Simulation summary

formula  symmetry  system  functional  theoretical energy gap [eV]  experimental value
Sr2HfPbO6 (strontium hafnium lead oxide)  Fm-3m  using the Sr2TiPbO6 cell parameters  PBE  3.20  -
SnO (tin oxide)  Cmce  optimized starting from the Cmc2_1 phase  LDA  1.14  SnO (P4/nmm): band gap = 0.7 eV
LiCu3Ru2S6 (lithium copper ruthenium sulfide)  C2/m  -  MS2  0.00  -
Ti3VO8 (titanium vanadium oxide)  Cm  -  r2SCAN  0.66  -
Sr2TiSnO6 (strontium titanium tin oxide)  I4/m  -  RPBE  2.55  -
InBN2  P3m1  -  HSE06@PBE  1.28  -
PbZnO2  P4/nmm  +2% biaxial strain in the (001) plane  PBE0  2.45  -
Cd3Mg2S5 (cadmium magnesium sulfide)  R3m  -  PBE+U  1.61  -
ZrTiO4  P-3m1  -  LDA  2.24  ZrTiO4 (alloy, Pbcn): band gap = 3.65 eV (diffuse reflectance at room temperature)
MgZnSe2 (magnesium zinc selenide)  R-3m  pressurized to 1 GPa  PBE  0.32  -
MgGeN2  R-3m  -  HSE06@PBE  3.61  MgGeN2 (Pna21): band gap = 4.28 eV (film, optical transmittance)
HfGeO4  I4_1md  -  HSE06  3.46  -
rhombohedral BaTiO3  R3m  -  HSE06  4.10  BaTiO3 (perovskite): band gap = 3.2 eV (approximate, undoped)
ScAlN2  P3m1  -  r2SCAN  3.57  -
YLuSi2O7  C2/m  -0.5% biaxial strain in the (100) plane  HSE06@PBE  6.68  -
WMo4C5 (tungsten molybdenum carbide)  Amm2  -  BLYP  0.00  -